- PbZnSe2 [P63mc]: LDA computed minimum direct band gap 0.873 eV
- 1T-HfSe2 [P-3m1], -1.5% uniaxial strain along [11-20]: r2SCAN+rVV10 computed minimum direct band gap 1.625 eV [experiment: unstrained HfSe2 (1T, P-3m1): smallest direct gap = 2.02 eV (reflectivity)]
- cristobalite-type boron phosphate: GLLB-SC computed minimum direct band gap 11.85 eV
- anti-CdCl2-type Cs2O [R-3m], -3.6% biaxial strain in the (0001) plane: HSE06@PBE computed minimum direct band gap 3.011 eV [experiment: unstrained Cs2O (R-3m): smallest direct gap = 2.2 eV (powder, 4.2 K, optical absorption)]